DFT results

Compound, Symmetry, Case, Method, Cell volume per atom [Å3/atom], measured
In2 O6 Sn1 Zn1, P-6m2, -, r²SCAN, 12.7, -
Fe3CoPd4Ni4, Pmm2, +0.8% biaxial strain in the (001) plane, EAM (force field), 12.7, -
Ba3 Hf1 O9 Zr2, Cmmm, biaxially strained by +0.5% in the (001) plane, PET-OMAD-S (machine-learned potential), 14.6, -
B3 N2 P1, Cm, uniaxial strain ∥ [010]: -2.4%, GFN1-xTB (tight binding), 7.7, -
Ba2 Hf1 Te6 Zr1, P-3m1, at p = 3 GPa, PET-OMat-S (machine-learned potential), 32.3, -
La1 Na1 O6 Zr2, I-42m, biaxially strained by +3% in the (001) plane, GGA-PBE, 14.4, -
Cr3 Fe1 Na2 O8, C2/m, -, PBE+U, 11.6, -
In3GaPAs3, Pmm2, -, WC, 26.5, -
Pt2 S1 Se3, Pm, -, PBE+D3(BJ), 19.2, -
Ge2 O5 Zn1, P-1, -, SevenNet-0 (machine-learned potential), 11.1, -
Mo1 Se1 Te1, Pmmn, -, rev-vdW-DF2, 23.1, -
Hf1 O4 Se1, P2/m, at p = 7.5 GPa, GGA-PBEsol, 11.7, -
Ge1 Si1, P-6m2, -, GFN1-xTB (tight binding), 23.0, -
scandia (Sc2O3), R-3c, uniaxial strain ∥ [1-100]: -2%, PET-OMat-S (machine-learned potential), 11.9, unstrained Sc2O3 (Ia-3): volume 11.92 Å³/atom (diffraction)
PtPdSi2, Pmn21, -1.2% uniaxial strain along [100], GGA-PBEsol, 14.7, -
cubic perovskite YRh3B, -, -, LDA, 14.0, volume 14.44 Å³/atom (diffraction)
Li2MgSiGe2, R3m, -, PET-OMat-S (machine-learned potential), 19.2, -
Cs2LiVO4, Cmc21, +2% biaxial strain in the (001) plane, GGA-PBE, 20.5, unstrained Cs2LiVO4 (Cmc21): volume 19.02 Å³/atom (diffraction)
Mn1 Ni3, Pm-3m, biaxially strained by +0.8% in the (110) plane, MEAM (force field), 11.4, unstrained Mn1 Ni3 (Pm-3m): volume 11.60 Å³/atom (diffraction)
Mg1 O4 Sc2, R3m, at p = 10 GPa, GGA-PBEsol, 11.4, -
Nb1 Ta1 W2, P2/m, -, PET-OMat-S (machine-learned potential), 17.1, -
Al1 Cu2 In1 O4, P-3m1, -, WC, 11.9, -
Cd1 Hg1 Se1 Te1, P3m1, biaxially strained by -3% in the (0001) plane, PBE+D3(BJ), 31.3, -
Hg1 Se1 Te1 Zn1, R3m, -, LDA, 27.6, -